DFT results

Task: estimate the r²SCAN result for lithium incorporated on the copper sublattice in hexagonal ZrAuCu in P-6m2, no. 187 (1 out of 12).
Answer: a 4.473 Å, c lattice constant 2.941 Å, mean distance between the dopant and its 11 nearest neighbours 2.885 Å and ΔV_atom/V_atom 0.258 %

Task: estimate the r²SCAN result for cadmium incorporated on the aluminum sublattice (next to 6 Al, 2 Mo, 2 Rh and 2 W) in tetragonal WMoRhAl5 in P4/mmm, no. 123 (1 out of 20).
Answer: a 3.827 Å, c lattice constant 8.170 Å, mean distance between the dopant and its 12 nearest neighbours 2.809 Å and ΔV_atom/V_atom 1.028 %

Task: estimate the r²SCAN result for monoclinic ZrTi5C6 in C2/m, no. 12.
Answer: a 5.390 Å, cell parameter along the b axis 9.335 Å, c lattice constant 5.391 Å, density 5.229 g/cm³, average nearest-neighbor distance ⟨dNN⟩ 2.161 Å and cell angle beta (conventional cell) 109.5 deg

Q: What does r2SCAN+rVV10 give for orthorhombic SiS2 in Ibam?
A: The a is 5.528 Å, the cell parameter along the b axis is 9.554 Å and the c lattice constant is 5.524 Å.
In experiments on SiS2 (Ibam), a = 5.564 Å (structure determination, on the paper's own axes).

Task: estimate the PBEsol result for manganese incorporated on the cobalt sublattice (site 5 of 7) in trigonal Co7Ni2Cu in P3m1, no. 156 (3.57% Mn-doped).
Answer: a 2.459 Å, c lattice constant 20.06 Å, mean distance between the dopant and its 12 nearest neighbours 2.461 Å and ΔV_atom/V_atom 0.174 %

Q: What does HSE06+D3 give for Re2SSe3 in P-1?
A: The a is 6.506 Å, the cell parameter along the b axis is 6.678 Å, the c lattice constant is 6.640 Å, the density is 8.822 g/cm³, the average nearest-neighbor distance ⟨dNN⟩ is 2.402 Å and the average interlayer distance d is 6.376 Å.

Task: estimate the HSE06 result for iron incorporated on the silicon sublattice in HP-clinoenstatite magnesium metasilicate (25% Fe-doped).
Answer: a 9.513 Å, cell parameter along the b axis 8.828 Å, c lattice constant 5.073 Å, mean distance between the dopant and its 4 nearest neighbours 1.785 Å and ΔV_atom/V_atom 2.223 %

Task: estimate the r²SCAN result for D0a NbPt3.
Answer: a 4.590 Å, cell parameter along the b axis 5.571 Å, c lattice constant 4.894 Å, density 18.00 g/cm³, average nearest-neighbor distance ⟨dNN⟩ 2.779 Å and average bond length from Nb to its 12 closest atoms 2.805 Å
In the lab, it shows a = 4.564, b = 5.534 Å (cell quoted from ICSD 645212, on the paper's own axes).

Task: estimate the r²SCAN result for Al substituting for Au in TiAu4 in I4/m (4.17% Al).
Answer: a 6.464 Å, c lattice constant 4.046 Å, mean distance between the dopant and its 12 nearest neighbours 2.848 Å and ΔV_atom/V_atom -0.271 %

Task: estimate the r²SCAN result for BaRh3Ge2 in P6/mmm.
Answer: a 5.872 Å and c lattice constant 3.675 Å

Q: What does r²SCAN give for selenium incorporated on the tellurium sublattice in hexagonal Sc3As2Te in P6_3/mmc, no. 194 (1 out of 8)?
A: The a is 3.944 Å, the c lattice constant is 19.47 Å, the mean distance between the dopant and its 6 nearest neighbours is 2.895 Å and the ΔV_atom/V_atom is -0.779 %.

Q: What does r²SCAN give for iodine incorporated on the sulfur sublattice in tetragonal ordered HgS0.5Te0.5 in I-42d, no. 122 (1 out of 8)?
A: The a is 6.321 Å, the c lattice constant is 12.65 Å, the mean distance between the dopant and its 4 nearest neighbours is 3.133 Å and the ΔV_atom/V_atom is 3.782 %.

Q: What does r²SCAN give for trigonal Ti3Pt2NiSi3 in P3m1, no. 156?
A: The a is 4.078 Å and the c lattice constant is 9.997 Å.

Q: What does r²SCAN give for monoclinic Mg2Zn2STe3 in Pm, no. 6?
A: The a is 7.016 Å, the cell parameter along the b axis is 4.312 Å and the c lattice constant is 7.520 Å.

Q: What does r²SCAN give for P substituting for As in In2AsSb in I-42d (1 in 8)?
A: The a is 6.331 Å, the c lattice constant is 12.57 Å, the mean distance between the dopant and its 4 nearest neighbours is 2.592 Å and the ΔV_atom/V_atom is -0.728 %.

Q: What does r²SCAN give for HfCuZn in P-6m2?
A: The a is 4.253 Å and the c lattice constant is 3.008 Å.

Q: What does rVV10 give for monoclinic PtTeSe4 in C2/m, no. 12?
A: The a is 12.37 Å, the cell parameter along the b axis is 3.902 Å and the c lattice constant is 7.124 Å.

Q: What does HSE06 give for orthorhombic RbBa2BiO5 in Immm, no. 71?
A: The a is 4.294 Å, the cell parameter along the b axis is 6.558 Å, the c lattice constant is 12.09 Å, the density is 6.331 g/cm³, the average nearest-neighbor distance ⟨dNN⟩ is 2.337 Å and the average bond length from Rb to its 10 closest atoms is 3.249 Å.

Q: What does r²SCAN give for lanthanum incorporated on the strontium sublattice in rhombohedral SrPdZnGa in R3m, no. 160 (1 out of 8)?
A: The a is 4.385 Å, the c lattice constant is 16.27 Å, the mean distance between the dopant and its 11 nearest neighbours is 3.334 Å and the ΔV_atom/V_atom is -0.841 %.

Q: What does r²SCAN give for Pt substituting for Ti (site 2 of 2) in gamma-Ti3O5 in C2/c (1 in 12)?
A: The a is 10.24 Å, the cell parameter along the b axis is 5.055 Å, the c lattice constant is 7.081 Å, the mean distance between the dopant and its 6 nearest neighbours is 2.320 Å and the ΔV_atom/V_atom is 0.280 %.

Q: What does r²SCAN give for C54 titanium disilicide in Fddd, no. 70?
A: The a is 4.781 Å, the cell parameter along the b axis is 8.232 Å, the c lattice constant is 8.516 Å, the density is 4.123 g/cm³, the average nearest-neighbor distance ⟨dNN⟩ is 2.528 Å and the minimum atomic pair distance r_min is 2.519 Å.
In experiments on it, a = 4.8, b = 8.27, c = 8.55 Å (quoted from Rosenkranz and Frommeyer, on the paper's own axes) and the density is 4.04 g/cm³ (C54).

Task: estimate the r²SCAN result for rhombohedral IrCo in R3m, no. 160 (remark: not the ground state).
Answer: a 2.655 Å and c lattice constant 50.49 Å

Task: estimate the HSE06 result for iron incorporated on the gallium sublattice in InGaO3 II (1 out of 6).
Answer: a 3.324 Å, c lattice constant 12.09 Å, mean distance between the dopant and its 5 nearest neighbours 1.961 Å and ΔV_atom/V_atom 0.413 %

Q: What does r²SCAN give for titanium incorporated on the indium sublattice in tetragonal In4PAs2Sb in I-42m, no. 121 (1 out of 16)?
A: The a is 6.159 Å, the c lattice constant is 12.28 Å, the mean distance between the dopant and its 4 nearest neighbours is 2.577 Å and the ΔV_atom/V_atom is -0.650 %.